[MACE-MPA-0 (machine-learned potential)] FeNiF6 (R-3) (remark: doubtful: it relaxed to a cell whose proportions differ from the given one's by over 8%): volume = 14.4 Å³/atom
[GGA-PBEsol] ordered Hf0.8Zr0.2Mn (P4/mmm), spins alternating (110) planes: theoretical band gap = 0.00 eV
[GGA-PBEsol] Li2ReSe3 (R-3c): volume = 16.6 Å³/atom
[r²SCAN] TiGeSe (P4/nmm): volume = 17.1 Å³/atom
[AM05] ordered InAs0.25Sb0.75 (Amm2) (remark: doubtful: it includes the strain energy of another functional's geometry): energy relative to the I-42m order = 6.975 meV/atom
[HSE] Pd2CuIn (P4/mmm): volume = 15.4 Å³/atom
[PET-OMat-S (machine-learned potential)] LaCoGe6 (P4/mmm): volume = 19.7 Å³/atom
[HSE] ZnO (P3m1), +3.6% biaxial strain in the (0001) plane, other dimensions held: theoretical band gap = 2.30 eV [experiment: unstrained ZnO (P63mc): band gap = 3.34 eV]
[r²SCAN] Ti4ZnRh (P4/nmm), at 4 GPa: change in volume = -2.591 %
[TPSS] In4CO4 (Cmc2_1): volume = 19.2 Å³/atom
[LAK] Hf3Ta2N5 (C2/m) (remark: doubtful: it includes the strain energy of another functional's geometry): formation energy = -1.44 eV/atom
[r²SCANh] Ga2Se2Te (I41md), -0.75% biaxial strain in the (001) plane: theoretical smallest direct gap = 2.694 eV
[GGA-PBEsol] Sc2FeIr (P4/mmm): elastic constant C12 = 96.02 GPa, elastic constant C13 = 103.7 GPa, elastic constant C33 = 253.0 GPa, elastic constant C44 = 72.53 GPa, largest spin moment on one atom = 0.732 μB, Poisson's ratio (Hill average) = 0.294
[HSE] Cd2Zn2Se3Te (C2), +1% biaxial strain in the (001) plane, other dimensions held: mean distance to the nearest neighbour = 2.563 Å, shortest distance from Zn to its first shell of neighbours = 2.499 Å, longest distance from Zn to its first shell of neighbours = 2.655 Å
[MACE-MPA-0 (machine-learned potential)] La2Pd2Au3 (C2/m): volume = 22.2 Å³/atom
[r²SCAN] inverse perovskite Sr3GeO (Pnma): volume = 25.9 Å³/atom [experiment: volume = 25.73 Å³/atom (diffraction)]
[r²SCAN] PdPtB (P2/m), +2.25% biaxial strain in the (001) plane: longest distance from B to its first shell of neighbours = 2.177 Å, strain normal to the (001) plane = -3.260 %
[GGA-PBEsol] ScCoC2 (Amm2) (remark: doubtful): mean Fermi velocity = 2.417 10⁵ m/s
[GGA-PBEsol] In2Ga3As4Sb (I-4m2), +2% uniaxial strain along [100]: energy relative to the unstrained cell = 2.508 meV/atom, uniaxial stress, positive in tension = 1.602 GPa
[GGA-PBEsol] NbNi4 (R-3m): bulk modulus = 199 GPa
[PET-OMat-S (machine-learned potential)] MgAg4Sn (F-43m): bulk modulus = 70 GPa
[r²SCAN] HfRhAgSn (F-43m): density = 11.81 g/cm³, mean distance to the nearest neighbour = 2.852 Å, lattice constant a = 6.586 Å, mean distance from the Hf site to its 8 nearest neighbours = 2.852 Å
[r²SCAN+D3(BJ)] C7H3F2N (P2_1/m), at 2 GPa (remark: without LO-TO splitting): highest zone-center phonon = 3269 cm-1
[r²SCAN+D3(BJ)] C22F14 (C2/m), at 8 GPa (remark: without LO-TO splitting): highest zone-center phonon = 2346 cm-1
[GGA-PBEsol] Ca2ZnO3 (P-3m1): lattice constant a = 3.281 Å, lattice constant c = 7.824 Å, density = 4.405 g/cm³, mean distance to the nearest neighbour = 2.278 Å
[GW (G0W0@HSE06)] GeCl2F (I4/mmm): theoretical smallest direct gap = 4.137 eV
[revPBE0] PbGe2SSe2 (Imm2): theoretical smallest direct gap = 1.321 eV
[GAM] NpSi3 (P4/mmm): volume = 14.5 Å³/atom
[GGA-PBEsol] Ta2WGe2 (P4/mbm): lowest optical phonon at the zone centre (negative if imaginary) = 67.09 cm⁻¹
[PET-OMAD-S+D3(BJ) (machine-learned potential)] CO2 (P42/mnm): elastic constant C44 = 6.43 GPa, Poisson's ratio (Hill average) = 0.252 [experiment: CO2 (Pa-3): Poisson's ratio = 0.26 (80 K)]
[optPBE-vdW] Pd7Ge (Fm-3m): density of states within about 0.2 eV of the Fermi level = 1.360 states/eV per atom, shear modulus (Hill average) = 36.82 GPa, Young's modulus (Hill average) = 102.5 GPa, elastic constant C11 = 184.4 GPa, elastic constant C12 = 144.5 GPa, elastic constant C44 = 55.47 GPa
[MACE-MPA-0 (machine-learned potential)] Na4CuCl5 (R3m) (remark: without LO-TO splitting): highest zone-center phonon = 252 cm-1